First-principles data

Compound	Space group	System	experiment	Theory	Remark	Net magnetic moment [μB/atom]
LuMn2Ge2	I4/mmm, No. 139	-	-	r²SCAN	-	1.43
Sr2NiO2Cl2	I4/mmm, No. 139	alternating spin-up and spin-down (101) planes	-	GGA-PBEsol	-	0.00
MnReB8	P2/m, No. 10	-	-	r2SCAN+SOC	-	0.08
Fe5Ga2Si	I4/mmm, No. 139	biaxial ε∥ = +0.75%, (001) plane	-	GGA-PBEsol	-	0.30
Hf2Co7	C2/m, No. 12	-	-	HSEsol	-	1.16
MnPd	P4/mmm	+3% biaxial strain in the (001) plane, other dimensions held	-	EV93	not the ground state	2.24
O	P42/mnm, No. 136	pressure: 8 GPa	-	LDA+SOC	-	0.96
BaSrCaFeS6	P42/mmc	-	-	HISS	-	0.35
MnFe2CoNi	P4mm, No. 99	-	-	GGA-PBEsol	doubtful	1.26
Cr4Co2CAs	P-3m1	on the lattice of Cr4Zn2CAs	-	HSE	-	2.41
ErLa2O4Cl	P4/mmm	-	-	GGA-PBEsol	not the ground state; doubtful: a reported test of magnetic order or of stability may not show what is said of it	0.38
Ba2UNiO6	Fm-3m	-	-	Hartree-Fock	-	0.20
UNi2Si2	I4/mmm	-	-	PBEsol+SOC	-	0.00
FeCo2Sn	P4/mmm, No. 123	biaxial ε∥ = -0.8%, (001) plane	FeCo2Sn (Fm-3m): saturation moment per atom 1.295 μB (film, 5 K, magnetometry)	GGA-PBEsol	-	1.27
MnGeO2	Cmc21	-2% biaxial strain in the (010) plane	-	rev-vdW-DF2	-	0.00
Fe13Sn3	Pm-3m, No. 221	-	-	r²SCAN	-	2.12
Fe2AsI	R3m, No. 160	pressure: 6 GPa	-	r2SCAN+rVV10	-	1.20
NdS3	Cmcm, No. 63	pressure: 2 GPa	-	rev-vdW-DF2	-	0.72
LaMnSbO6	P312	-	-	r2SCAN+rVV10	-	0.33
Eu3HgSTe3	R3m	+3% biaxial strain in the (11-20) plane	-	GGA-PBEsol	-	2.61
Ru6CoAl	Pm-3, No. 200	-	-	GGA-PBEsol	doubtful	0.26
Mn3Sn	P63/mmc, No. 194	pressure: 2 GPa	-	r²SCAN	-	2.74
SrCoInO6	P-31c, No. 163	-	-	r²SCAN	doubtful: two programs disagree under PBEsol	0.44
Mo3Pt3Co2	Pmm2, No. 25	with the lattice vectors of Mo3Ru3Co2	-	r²SCAN	-	0.41
Li2PbMnCl6	P-1, No. 2	120° spin spiral	-	r²SCAN	-	0.00
PuZn2	P6/mmm, No. 191	-	-	r2SCAN+SOC	-	1.74
FeNb2TeS5	Cm, No. 8	-	-	MGGAC	-	0.26
Ca2Co2N3	C2/m, No. 12	pressure: 5 GPa	-	MVS	-	0.64
RbTmSe2	R-3m, No. 166	-	-	GGA-PBEsol	-	0.47
Mn2Fe2PtNi3	C2/m, No. 12	-	-	HSEsol	-	0.00
VPtS2Se2	Pm, No. 6	-	-	r2SCAN+SOC	-	0.19
Mn2Co21B6	Fm-3m, No. 225	pressure: 3 GPa	-	GGA-PBEsol	-	0.82